## TlKO₂ (#194)
HSE06 results
theoretical smallest direct gap: 2.140 eV

## WCa₂O₅ (#5)
LDA results
remark: doubtful: it includes the strain energy of another functional's geometry
formation energy from the elements: -3.05 eV/atom

## ZrBi₂SrO₆ (#148)
r²SCAN results
remark: without LO-TO splitting
highest optical phonon frequency at Γ: 648 cm⁻¹

## Hf3Rh6Zn2Ga (Immm), at 10 GPa
HSE06 results
mean atomic volume: 14.5 Å³ per atom

## antimony sulfobromide (#12)
r²SCAN+D3(BJ) results
theoretical VBM–CBM gap: 1.73 eV
measured: SbSBr (Pnma): band gap = 2.22 eV

## GaPtNiLa (#160)
PBEsol results
mean atomic volume: 19.2 Å³ per atom

## C₂BrNO (#2), P = 3 GPa
SevenNet-l3i5+D3(BJ) (machine-learned potential) results
lowest optical phonon frequency at Γ (imaginary shown as negative): 40.06 cm⁻¹

## ordered Hf₀.₇₅Ti₀.₂₅N (#25)
rev-vdW-DF2 results
density of states within about 0.2 eV of the Fermi energy: 0.291 states/eV per atom

## AlAuSr₂ (#160)
rev-vdW-DF2 results
density of states within about 0.2 eV of the Fermi energy: 0.869 states/eV per atom
avg. Fermi velocity v_F: 3.521 10⁵ m/s

## GaV₂C MAX phase, (0001) plane strained biaxially by +1.5%
HSE06 results
density of states within about 0.2 eV of the Fermi energy: 0.423 states/eV per atom
energy relative to the unstrained structure: 6.404 meV/atom
average in-plane stress (tensile positive): 5.356 GPa

## VInSe₂ (#187)
OFR2 results
density of states within about 0.2 eV of the Fermi energy: 0.544 states/eV per atom
avg. Fermi velocity v_F: 3.473 10⁵ m/s

## ZrNa₂K₂S₃Se (#8)
r²SCAN results
remark: doubtful: the cells may differ in a second way, such as a distortion that only some of them made, so their differences needn't come from the stated change
relative permittivity ε_r (electronic contribution, averaged over directions): 2.866